Calculations on ordered InAs0.5Sb0.5 [P4/nmm, #129] (started as P4/nmm) with r2SCAN yield an average volume per atom of 26.9 Å3/atom.
Calculations on MgAg2GeSe4 [P1, #1] with PET-MAD-S 1.6 (machine-learned potential) yield an average volume per atom of 25.9 Å3/atom.
In experiments on CCl3F3Si (C2/m) at ambient pressure, the volume is 21.24 Å³/atom (diffraction). With PET-MAD-S 1.6+D3(BJ) (machine-learned potential), we obtain for CCl3F3Si [C2/m, #12] (at 1.5 GPa) an average volume per atom of 18.3 Å3/atom.
With PET-MAD-S 1.6 (machine-learned potential), we obtain for Ag2CuIn [P3m1, #156] (at 8 GPa) an average volume per atom of 16.1 Å3/atom.
With r2SCAN, we obtain for InAl5P2As4 [P3m1, #156] (-0.5% biaxial strain in the (0001) plane) an average volume per atom of 22.7 Å3/atom.
With r2SCAN, we obtain for Ca2CoCuO4 [Immm] (Immm order with 50% unlike pairs) an average volume per atom of 12.1 Å3/atom.
With rVV10, we obtain for C4N4O4Si [P21/c] an average volume per atom of 13.9 Å3/atom.
With MACE-MPA-0 (machine-learned potential), we obtain for V2NbGe2 [P4/mbm, #127] an average volume per atom of 15.0 Å3/atom.
Calculations on In4TeSeS2 [P1] with rev-vdW-DF2 yield an average volume per atom of 30.1 Å3/atom.
With PBEsol, we obtain for CoNiGa2 [P4/mmm, #123] (P4/mmm order with 11% unlike pairs) an average volume per atom of 11.7 Å3/atom.
Calculations on MoSi2-type Cr2Al (+0.5% uniaxial strain along [001]) with TM yield an average volume per atom of 12.2 Å3/atom.
Calculations on CaLaAu2Pb2 [P-3m1, #164] with MACE-MPA-0 (machine-learned potential) yield an average volume per atom of 26.2 Å3/atom.
Calculations on InAu2Sb [P21/m, #11] with PET-OMat-S (machine-learned potential) yield an average volume per atom of 22.7 Å3/atom.
In experiments on Ag15P4S16Cl3 (I-43d), the volume is 21.49 Å³/atom (diffraction). Calculations on Ag15P4S16Cl3 [I-43d] with PBEsol yield an average volume per atom of 20.9 Å3/atom.
With r2SCAN, we obtain for Hf6NiBi2 [P-62m] an average volume per atom of 21.3 Å3/atom.
Calculations on ordered Sc4.5In1.5N [P-3m1, #164] with r2SCAN yield an average volume per atom of 19.3 Å3/atom.
Calculations on Cu3AsSe4 [P-43m, #215] (-3% uniaxial strain along [001]) with PBEsol yield an average volume per atom of 21.0 Å3/atom.
Calculations on KYHfTiO6 [F-43m] with MACE-MPA-0 (machine-learned potential) yield an average volume per atom of 12.7 Å3/atom.
With r2SCAN, we obtain for WPt3 [Pm-3n, #223] an average volume per atom of 15.6 Å3/atom.
With MACE-MPA-0 (machine-learned potential), we obtain for quaternary Heusler MnRhCoSn an average volume per atom of 14.7 Å3/atom.
Calculations on FePSe [P21/c] (+1.5% uniaxial strain along [001]) with r2SCAN yield an average volume per atom of 14.6 Å3/atom.
When Ca2GeO4 (Pnma) at ambient pressure is measured, the volume is 14.46 Å³/atom (295 K, diffraction). Calculations on Ca2GeO4 [I4/mmm, #139] (at 16 GPa) with PBEsol yield an average volume per atom of 10.7 Å3/atom.
When unstrained TaSe2 (P63/mmc) is measured, the volume is 21.58 Å³/atom (diffraction). With r²SCAN+D3(BJ), we obtain for 2Ha-TaSe2 (-2% uniaxial strain along [11-20]) an average volume per atom of 22.0 Å3/atom.
Calculations on La4PdAg3 [Pmm2, #25] (-1.5% biaxial strain in the (001) plane) with PBEsol yield an average volume per atom of 26.4 Å3/atom.